scheelite-type CaO4Se by r2SCAN+D3(BJ) -> calculated widest gap near the Fermi level 4.432 eV, calculated gap between filled and empty levels 4.432 eV
rhombohedral Al2N5Sc2Y [R3m, No. 160] by DFT (PBEsol) -> calculated widest gap near the Fermi level 0.298 eV, calculated gap between filled and empty levels 0.298 eV
Al3InN4 [P-43m] by DFT (PBE) -> calculated widest gap near the Fermi level 2.381 eV, calculated gap between filled and empty levels 2.381 eV
HfZrSi2O8 [I-4m2], neutral Si vacancy (site 1 of 2), 36-atom cell by WC -> calculated widest gap near the Fermi level 3.675 eV, calculated gap between filled and empty levels 0.000 eV
hexagonal MoSSe [P-6m2, No. 187], V_S[0] defect, simulation box of 24 atoms by HSEsol -> calculated widest gap near the Fermi level 0.442 eV, calculated gap between filled and empty levels 0.442 eV [lab value: MoSSe (P3m1): band gap 1.96 eV (film, 1 layer, 13 K, scanning tunnelling spectroscopy)]
hexagonal MoS2Se2W [P-6m2, No. 187] by hybrid DFT (HSE06) -> calculated widest gap near the Fermi level 1.064 eV, calculated gap between filled and empty levels 1.064 eV [lab value: MoS2Se2W (alloy, P63/mmc): optical gap 1.74 eV (nanostructure, UV-Vis absorbance)]
hexagonal Ba3S2Se [P-6m2, No. 187], La_Ba defect (next to 3 S and 3 Se), dopant: La, 8.33% by DFT (LDA) -> calculated widest gap near the Fermi level 1.701 eV, calculated gap between filled and empty levels 0.000 eV
rhombohedral Cd2SSe [R3m, No. 160] by HSE06@PBE -> calculated widest gap near the Fermi level 1.397 eV, calculated gap between filled and empty levels 1.397 eV